Calculated properties

| crystal | symmetry | case | theory | remark | result | experiment |
|---|---|---|---|---|---|---|
| PtPdCo₂ intermetallic | Pmmm | - | WC | - | magnetization M 1.1 μB per atom | - |
| tungsten titanium sulfide WTiS₄ | Imma | - | DFT (PBEsol) | - | average volume per atom 18 A^3/atom | - |
| tungsten molybdenum selenide WMoSe₄ | P-6m2 | substitutional antimony on the molybdenum site, 1-in-4 doping, with +2.4% equibiaxial strain parallel to (0001) | DFT-LDA | doubtful: the moment doesn't fit the electron count, so bands are partly filled on this k-mesh | net spin magnetisation per cell 0.592 μB; maximum local spin moment 0.153 μB | - |
| BiSb₃Se₂Te₄ | Cm | (010)-oriented surface, d_slab = 8.4 Å | DFT (PBE) | - | specific surface energy 0.2 J/m² | - |
| 1T-TiSe₂ | - | - | PBE+D3(BJ) | - | average volume per atom 20 A^3/atom | volume = 21.80 Å³/atom (diffraction) |
| NbWSSe₃ | P3m1 | substitutional vanadium on the tungsten site, site fraction 1/4 | r2SCAN+D3(BJ) | doubtful | DOS within ~0.4 eV of E_F 0.466 states/eV per atom | - |
| Co3O4 | Fd-3m | neutral Co vacancy (6-fold site), 28-atom cell | AM05 | doubtful | net spin magnetisation per cell 0.004 μB; maximum local spin moment 2.167 μB | - |
| RuCuAl₄ intermetallic | I422 | - | PET-OMat-S (machine-learned potential) | - | C44 41.93 GPa | - |
| lanthanum scandium oxide LaScO₃ | R-3c | - | DFT (PBEsol) | - | average volume per atom 13 A^3/atom | LaScO3 (Pnma): volume = 13.31 Å³/atom (diffraction) |
| sodium niobium oxide NaNbO₃ | R3c | substitutional zirconium on the niobium site, site fraction 1/6 | DFT (PBE) | - | substitution energy 0.7 eV | - |
| ThCr2Si2-type LaPd₂As₂ | - | - | DFT (PBEsol) | - | DOS within ~0.4 eV of E_F 0.340 states/eV per atom | - |
| magnesium zinc oxide MgZnO₂ | P4/mmm | - | DFT (PBEsol) | - | computed band-gap energy 1.6 eV | MgZnO2 (alloy, P63mc): band gap = 4.5 eV (film) |
| rock-salt PbS | - | (001)-oriented surface, d_slab = 5.9 Å | DFT-LDA | - | ionisation energy 4.6 eV | PbS (Fm-3m): ionisation energy = 5 eV (photoemission threshold) |
| Pt4SSe4Te3 | P3m1 | neutral Pt vacancy (next to 6 Te), 36-atom cell | PBE+D3(BJ) | - | mean radial shift ⟨Δr⟩ of the defect's first neighbours (negative if inward) -0.100 Å; maximum change in position of a host atom 0.123 Å | - |
| silver phosphide AgP₂ | P2₁/c | (001)-oriented surface, d_slab = 3.6 Å | DFT (PBEsol) | - | ⟨d_NN⟩ 2.233 Å; slab thickness between the outermost nuclei 2.079 Å; shortest interatomic distance 2.107 Å | - |
| tantalum telluride TaTe₄ | P4/mcc | - | r2SCAN meta-GGA | - | average volume per atom 30 A^3/atom | TaTe4 (P4cc): volume = 28.89 Å³/atom (diffraction) |